First-principles data

| Crystal | Symmetry | System | Theory | Remark | Result | experimental value |
|---|---|---|---|---|---|---|
| GeSb2Te4 | I-4m2 | - | optB88-vdW | - | cell volume per atom 33.6 Å3/atom | - |
| CaZnGe | P6_3/mmc | - | DFT-PBEsol | - | electronic density of states near the Fermi level (within about 0.2 eV) 0.200 states/eV per atom | - |
| Ti5Mo3 | P4/mmm | - | DFT-r2SCAN | - | cell volume per atom 16.3 Å3/atom | - |
| ZnMgAsO4F | C2/c | - | DFT-HSE06 | - | calculated E_g 4.76 eV | - |
| Ca2SiS4 | P21/m | on the lattice of Sr2SiS4 | DFT-r2SCAN | doubtful | harmonic mean of the directional hole effective masses 0.957 mₑ | - |
| VMoS2Te2 | R3m | - | r²SCAN+D3(BJ) | - | calculated E_g 0.00 eV | - |
| Zr3Ir2Cu | P4/mmm | in the Zr3Co2Cu lattice | vdW-DF-cx | - | calculated E_g 0.00 eV | - |
| Ag3CuRu2 | Amm2 | (001) biaxial strain, ε = -1.5% | DFT-r2SCAN | - | a-axis length 4.600 angstrom; b 2.679 angstrom; lattice constant c 14.88 angstrom; D_calc 10.67 g/cm³; mean nearest-neighbour (NN) spacing 2.679 angstrom; shortest Ru–neighbor distance in the first coordination shell 2.679 angstrom | - |
| YHf3N4 | P6_3/mmc | - | PET-OMAD-S (machine-learned potential) | without LO-TO splitting | top zone-centre optical mode 552 cm-1 | - |
| HfZrO4 | Pm | - | DFT (LDA) | - | cell volume per atom 10.9 Å3/atom | - |
| h-BN | P6_3/mmc | (0001) biaxial strain, ε = -4.5% | r²SCAN+rVV10 | - | strain energy per atom 143.5 meV/atom; mean biaxial stress (tension positive) -64.11 GPa | - |
| Co4Pd3Fe2 | C2/m | - | DFT-PBEsol | - | net magnetic moment μ 1.48 μ_B/atom | - |
| Zr5NbC5 | C2/m | - | PET-OMAD-S (machine-learned potential) | without LO-TO splitting | top zone-centre optical mode 606 cm-1 | - |
| NbVMo4 | P2_1/m | (001) biaxial strain, ε_∥ = +2.4%, ε_⊥ = 0 | DFT-HSE06 | - | electronic density of states near the Fermi level (within about 0.4 eV) 0.470 states/eV per atom; strain energy per atom 30.32 meV/atom; mean biaxial stress (tension positive) 12.46 GPa | - |
| AuAlSiO4 | I-4 | - | DFT-HSE06 | - | calculated E_g 2.15 eV | - |
| CsTlF2 | Amm2 | - | DFT (LDA) | - | calculated E_g^dir 2.712 eV | - |
| Sr3Ca3HfO8 | C2/m | under uniaxial strain of +2% in the [001] direction, other dimensions fixed | DFT-HSE06 | - | mean nearest-neighbour (NN) spacing 2.296 angstrom; shortest Hf–neighbor distance in the first coordination shell 2.094 angstrom; maximum first-shell bond length around hafnium 2.130 angstrom | - |
| TiSn3S2Se4Te2 | P3m1 | - | rev-vdW-DF2 | - | cell volume per atom 24.6 Å3/atom | - |
| half-Heusler TiPtGe | F-43m | +1.5% uniaxial strain along [110] | DD-RSH-CAM | - | calculated E_g 1.34 eV | - |
| Zr2WTi2C5 | R3m | uniaxial strain ∥ [0001]: -1% | revTPSS | - | electronic density of states near the Fermi level (within about 0.2 eV) 0.267 states/eV per atom | - |
| BaAl2Fe2O7 | P63/m | at 4.5 GPa | TASK | - | m_e* 4.34 mₑ | - |
| Nb2Se3 | P2_1/m | - | DFT-HSE06 | - | calculated E_g 0.00 eV | band gap 0 eV (a metal, no gap) |
| Li4HF3 | Pm-3m | - | WC | - | E_f -2.49 eV atom⁻¹ | - |
| YRhH6 | R-3m | - | PET-OMat-S (machine-learned potential) | - | cell volume per atom 8.3 Å3/atom | - |
| Nb2AlC MAX phase | P63/mmc | - | DFT-PBEsol | - | bulk modulus K 183 GPa | bulk modulus 165 GPa (sound velocities) |
| Sr2La2NiW2O12 | R-3m | - | DFT-r2SCAN | - | D_calc 7.426 g/cm³; mean nearest-neighbour (NN) spacing 2.069 angstrom; a-axis length 5.567 angstrom; lattice constant c 26.78 angstrom; mean distance between the nickel site and the 6 closest atoms 2.007 angstrom | - |
| Sr3Mn2FeO9 | P3m1 | - | TM | doubtful | electronic density of states near the Fermi level (within about 0.4 eV) 0.195 states/eV per atom; spin polarisation near the Fermi level 59.51 %; maximum site-projected spin moment 2.990 μB | - |
| BeHg2ZnTe4 | R3m | - | PET-MAD-S 1.6 (machine-learned potential) | without LO-TO splitting | top zone-centre optical mode 459 cm-1 | - |
| FePdS2 | P-6m2 | at 8 GPa | HISS | doubtful | net magnetic moment μ 0.75 μ_B/atom | - |
| Sr2Co3O3S2 | Pbam | - | PET-OMat-S (machine-learned potential) | not the ground state | cell volume per atom 15.0 Å3/atom | - |
| Ba7Bi3O2 | I4/mmm | - | SevenNet-l3i5 (machine-learned potential) | - | G_Hill 8.91 GPa; Hill-averaged Young's modulus 23.70 GPa; C11 33.11 GPa; C12 19.84 GPa; C13 17.43 GPa; C33 33.89 GPa | - |
| BaBF5 | Pmn2_1 | (001) biaxial strain, ε = +0.5% | DFT-HSE06 | - | calculated E_g 9.81 eV | - |